{"compound": "La2AlSb4", "space_group": "P-4m2", "method": "r2SCAN+rVV10", "shear modulus [GPa]": 34, "Young's modulus [GPa]": 85}
{"compound": "lanthanum cobalt silicide LaCo8Si5", "space_group": "I4/mcm, #140", "method": "r²SCAN", "shear modulus [GPa]": 79, "Young's modulus [GPa]": 209}
{"compound": "BiGa7Al24N32", "space_group": "Cm", "method": "r2SCANh", "energy of formation [eV per atom]": -1.32}
{"compound": "barium vanadium oxide BaV2O6", "space_group": "C222, #21", "system": "(001) surface", "method": "r²SCAN", "remark": "may be polar", "surface energy [J/m²]": 1.68}
{"compound": "YZrRu2", "space_group": "P4/mmm", "system": "(212) surface", "method": "GGA-PBEsol", "work function [eV]": 3.48}
{"compound": "Fe3Co intermetallic", "space_group": "P4/mmm, #123", "method": "r²SCAN", "shear modulus [GPa]": 108, "Young's modulus [GPa]": 273}
{"compound": "As4GeSnZn2", "space_group": "I-4, #82", "method": "HSE06 with spin-orbit coupling where it matters, at 300 K", "density-of-states mass of the holes in HSE06 [mₑ]": 0.53}
{"compound": "LaPdGa6 intermetallic", "space_group": "P4/mmm, #123", "method": "r2SCAN+rVV10", "bulk modulus [GPa]": 92}
{"compound": "MgAl(HAsO4)(AsO4)·2H2O", "space_group": "P21, #4", "method": "r2SCAN+rVV10", "energy of formation [eV per atom]": -1.73}
{"compound": "Ge4O9Sn", "space_group": "P321, #150", "method": "HSE", "net moment [μB per atom]": 0.00}
{"compound": "scandium zinc nitride Sc2ZnN", "space_group": "P63/mmc, #194", "method": "r2SCAN+rVV10", "energy of formation [eV per atom]": -1.16}
{"compound": "BaGaBi2 intermetallic", "space_group": "Cccm, #66", "method": "r2SCAN+rVV10", "theoretical band gap [eV]": 0.00}
{"compound": "ordered Sc3.5In1.5N(001)", "space_group": "I4/mmm, #139", "method": "r²SCAN", "work function [eV]": 3.62}
{"compound": "antiperovskite InNSc3", "method": "r²SCAN", "shear modulus [GPa]": 89, "Young's modulus [GPa]": 212}
{"compound": "As2CuGe(001)", "space_group": "I-42d, #122", "method": "RPBE", "adsorption energy of H by RPBE [eV]": -0.07, "adsorption energy of S by RPBE [eV]": -0.63, "adsorption energy of H less that of S by RPBE [eV]": 0.56}
{"compound": "Hf3ZrN2", "space_group": "C2/m", "system": "interstitial Ni", "method": "r²SCAN", "binding energy of one added Ni atom [eV]": -1.00, "volume that one added Ni atom takes up [Å³]": 12.5, "change of the cell's net moment with one Ni atom added [μB]": 0.00}
{"compound": "As4GeS8", "space_group": "F-43m, #216", "method": "r2SCAN+rVV10", "energy of formation [eV per atom]": -0.15}
{"compound": "Ti5Bi", "space_group": "P21/m", "method": "r2SCAN+rVV10", "bulk modulus [GPa]": 107}
{"compound": "rock-salt OSr", "method": "r2SCAN0", "volume [Å³ per atom]": 16.9, "experiment": "volume = 17.18 Å³/atom (diffraction)"}
{"compound": "calcium magnesium silicide CaMgSi", "space_group": "Pnma, #62", "method": "r²SCAN", "bulk modulus [GPa]": 53}
{"compound": "BiGeTe3", "space_group": "R-3", "method": "r2SCAN+rVV10", "theoretical least direct gap [eV]": 0.63}
{"compound": "thallium mercury platinum telluride Tl16Hg7PtTe16", "space_group": "P1, #1", "method": "r2SCAN+rVV10", "bulk modulus [GPa]": 24}
{"compound": "Ni3B", "space_group": "Pnma", "system": "(010) surface, no spin", "method": "r2SCAN+rVV10", "surface energy [J/m²]": 3.02}
{"compound": "cubic BaO3Zr", "method": "r2SCAN+rVV10", "density [g/cm³]": 6.23, "energy above competing phases [meV/atom]": -54, "cohesive energy [eV/atom]": 7.02, "experiment": "density = 6.23 g/cm³ (cubic perovskite, theoretical density)"}
{"compound": "Zr4PdGa intermetallic", "space_group": "I422, #97", "method": "r²SCAN", "energy of formation [eV per atom]": -0.49}
{"compound": "double perovskite AlCa2NbO6", "method": "HSE", "theoretical least direct gap [eV]": 5.20}
{"compound": "PtSnSe", "space_group": "P213", "method": "a search for surface states (r2SCAN)", "theoretical reach of empty surface states into the gap [eV]": 0.03, "theoretical reach of filled surface states into the gap [eV]": 0.08, "theoretical part of the gap that surface states fill [eV]": 0.11}
{"compound": "L21 AlFe2Ti(110)", "method": "r²SCAN", "work function [eV]": 4.49}
{"compound": "Y36Ir12CO12", "space_group": "P1", "system": "no spin", "method": "r²SCAN", "energy of formation [eV per atom]": -1.66}
{"compound": "Dy3Ag6Sn5 intermetallic", "space_group": "Immm, #71", "system": "(011) surface", "method": "r2SCAN+rVV10", "surface energy [J/m²]": 1.03}
{"compound": "Fe2Li4MnNi3O16W2", "space_group": "Cm, #8", "method": "r2SCAN+U", "bulk modulus [GPa]": 130}
{"compound": "Mn3Cu intermetallic", "space_group": "C2/m, #12", "system": "(10-1) surface", "method": "r²SCAN", "work function [eV]": 4.34}